Simulation summary

RhCuAl (space group P3m1), at 9 GPa by MACE-MPA-0 (machine-learned potential) (remark: without LO-TO splitting) => ω_max(Γ) 368 cm^-1
zinc-blende mercury selenide (space group F-43m), (001)-plane biaxial strain: +2.4%, cell clamped out of plane by PET-OMat-S (machine-learned potential) (remark: without LO-TO splitting) => ω_max(Γ) 101 cm^-1 [measured: unstrained HgSe (F-43m): highest zone-centre phonon = 133 cm⁻¹ (90 K, Raman scattering)]
wurtzite copper iodide by LDA (remark: without LO-TO splitting) => ω_max(Γ) 164 cm^-1 [measured: CuI (F-43m): highest zone-centre phonon = 126 cm⁻¹ (300 K, inelastic neutron scattering)]
SiGe (space group I-4m2), +3% axial strain along [110] at fixed cross-section by PBEsol (remark: without LO-TO splitting) => ω_max(Γ) 455 cm^-1 [measured: Si0.5Ge0.5 (diamond-type random alloy, Fd-3m): highest zone-centre phonon = 490 cm⁻¹ (film, 300 K, Raman scattering)]
Ga2PSb (space group P-4m2), in the unit cell of In2PSb by PBEsol+D3(BJ) (remark: without LO-TO splitting) => ω_max(Γ) 260 cm^-1
ZrMoS4 (space group P-6m2) by LDA (remark: without LO-TO splitting) => ω_max(Γ) 428 cm^-1
LaYCO (space group R3m) by MACE-MPA-0 (machine-learned potential) (remark: without LO-TO splitting) => ω_max(Γ) 462 cm^-1
Zn4HfSnO8 (space group P2/m) by MACE-MPA-0 (machine-learned potential) (remark: without LO-TO splitting) => ω_max(Γ) 674 cm^-1
InGaP2 (space group P-4m2), in the unit cell of InGaAs2 by MACE-MPA-0 (machine-learned potential) (remark: without LO-TO splitting) => ω_max(Γ) 290 cm^-1 [measured: unstrained InGaP2 (alloy, F-43m): highest zone-centre phonon = 372 cm⁻¹ (infrared transmission)]
HgSnCO (space group R3m), +1.8% [1-100]/[0001] shear strain by WC (remark: without LO-TO splitting) => ω_max(Γ) 609 cm^-1
B1 rubidium bromide, +1% (001) biaxial strain by PBEsol (remark: without LO-TO splitting) => ω_max(Γ) 88 cm^-1 [measured: RbBr (Fm-3m): highest zone-centre phonon = 88 cm⁻¹ (film, far-infrared transmission)]
RuCo3GeSi3 (space group R3) by PET-OMat-S (machine-learned potential) (remark: without LO-TO splitting) => ω_max(Γ) 402 cm^-1